With r2SCAN+D4, we obtain for Si4H11Cl3 (space group No. 1) a V/N of 16 Å³/atom.

As measured, SrTl (Pm-3m) has a volume of 32.92 Å³/atom (diffraction). With DFT-PBE, we obtain for SrTl (space group No. 221) a V/N of 35 Å³/atom.